DFT results

## Ga4AlN4P (space group R3m, no. 160)
DFT (LDA) results
density of electronic states g(E) within roughly 0.2 eV on either side of the Fermi level: 0.079 states/eV per atom

## Au7Sn (space group Fm-3m)
HSE12 results
density of electronic states g(E) within roughly 0.2 eV on either side of the Fermi level: 0.252 states/eV per atom

## Sc2PBi (space group P63/mmc, no. 194)
OFR2 results
density of electronic states g(E) within roughly 0.2 eV on either side of the Fermi level: 0.475 states/eV per atom

## Ta3Cu2Al3 (space group P3m1, no. 156)
DFT (r2SCAN) results
density of electronic states g(E) within roughly 0.2 eV on either side of the Fermi level: 0.382 states/eV per atom

## InSn (space group P4/mmm, no. 123)
optPBE-vdW results
density of electronic states g(E) within roughly 0.2 eV on either side of the Fermi level: 0.544 states/eV per atom
mean Fermi velocity ⟨vF⟩: 10.46 10⁵ m/s

## YZrCu2Al2 (space group P-6m2, no. 187), using the YZrCu2Ga2 cell parameters
hybrid DFT (HSE06) results
density of electronic states g(E) within roughly 0.2 eV on either side of the Fermi level: 0.652 states/eV per atom

## MgPd5Te (space group P4/mmm)
optB86b-vdW results
density of electronic states g(E) within roughly 0.2 eV on either side of the Fermi level: 0.271 states/eV per atom

## Ti2Te (space group P63/mmc, no. 194)
DFT-PBEsol results
density of electronic states g(E) within roughly 0.2 eV on either side of the Fermi level: 0.649 states/eV per atom

## NiCuAg3 (space group Cm), at 8 GPa
DFT-PBEsol results
density of electronic states g(E) within roughly 0.2 eV on either side of the Fermi level: 0.411 states/eV per atom

## Co3TlAl2 (space group P4/mmm)
DFT (r2SCAN) results
density of electronic states g(E) within roughly 0.2 eV on either side of the Fermi level: 0.466 states/eV per atom

## Mn6InGaC2 (space group Fm-3m)
HISS results
density of electronic states g(E) within roughly 0.2 eV on either side of the Fermi level: 0.118 states/eV per atom
near-EF spin polarization: 78.77 %
highest spin moment of any atom: 3.991 Bohr magnetons

## ScPd4CuGa2 (space group P4/mmm)
DFT (r2SCAN) results
density of electronic states g(E) within roughly 0.2 eV on either side of the Fermi level: 0.454 states/eV per atom

## Ti2PtRhCu2Al2 (space group P-4m2, no. 115)
SG4 results
remark: doubtful: the average over energy may be far from the value at the Fermi level itself, and can even change the other way
density of electronic states g(E) within roughly 0.2 eV on either side of the Fermi level: 0.653 states/eV per atom

## PbFeO3 (space group Pm-3m, no. 221)
hybrid DFT (HSE06) results
density of electronic states g(E) within roughly 0.2 eV on either side of the Fermi level: 0.112 states/eV per atom
near-EF spin polarization: 56.91 %
highest spin moment of any atom: 3.655 Bohr magnetons
measured: PbFeO3 (charge-ordered orthorhombic perovskite superstructure, Cmcm): ordered moment = 3.8 μB (for Fe, 2 K, neutron powder diffraction)

## VCo3Zn2 (space group P4/mmm, no. 123)
DFT (r2SCAN) results
density of electronic states g(E) within roughly 0.2 eV on either side of the Fermi level: 0.508 states/eV per atom

## SrZn2In (space group F-43m, no. 216)
HISS results
density of electronic states g(E) within roughly 0.2 eV on either side of the Fermi level: 0.323 states/eV per atom
stiffness matrix element C11: 53.05 GPa
stiffness matrix element C12: 30.67 GPa
stiffness matrix element C44: -2.74 GPa

## PdNi2Ga (space group P4/mmm, no. 123)
LAK results
density of electronic states g(E) within roughly 0.2 eV on either side of the Fermi level: 0.487 states/eV per atom
mean Fermi velocity ⟨vF⟩: 3.439 10⁵ m/s
near-EF spin polarization: -55.57 %
highest spin moment of any atom: 0.567 Bohr magnetons

## SrZn2Al2 (space group P4/mmm, no. 123)
DFT-PBEsol results
density of electronic states g(E) within roughly 0.2 eV on either side of the Fermi level: 0.316 states/eV per atom
Voigt–Reuss–Hill shear modulus: 46.27 GPa
VRH-averaged elastic modulus E: 111.4 GPa
stiffness matrix element C11: 123.9 GPa
stiffness matrix element C12: 13.61 GPa
stiffness matrix element C13: 45.37 GPa

## Cd3SnS2Se2 (space group Cmmm, no. 65), using the Pb3SnS2Se2 cell parameters
DFT-PBEsol results
density of electronic states g(E) within roughly 0.2 eV on either side of the Fermi level: 0.159 states/eV per atom

## CaAgCuSi2 (space group I-4m2), at 3 GPa
r2SCAN-L results
density of electronic states g(E) within roughly 0.2 eV on either side of the Fermi level: 0.278 states/eV per atom

## B5N3As2 (space group Imm2)
rSCAN results
density of electronic states g(E) within roughly 0.2 eV on either side of the Fermi level: 0.024 states/eV per atom

## ScNi2P2 (space group I4/mmm)
SCAN results
density of electronic states g(E) within roughly 0.2 eV on either side of the Fermi level: 0.279 states/eV per atom

## TiTaAlC (space group P63mc, no. 186)
DFT (r2SCAN) results
density of electronic states g(E) within roughly 0.2 eV on either side of the Fermi level: 0.334 states/eV per atom

## RuNiGe2 (space group P4/mmm, no. 123)
hybrid DFT (HSE06) results
density of electronic states g(E) within roughly 0.2 eV on either side of the Fermi level: 0.276 states/eV per atom
mean Fermi velocity ⟨vF⟩: 6.623 10⁵ m/s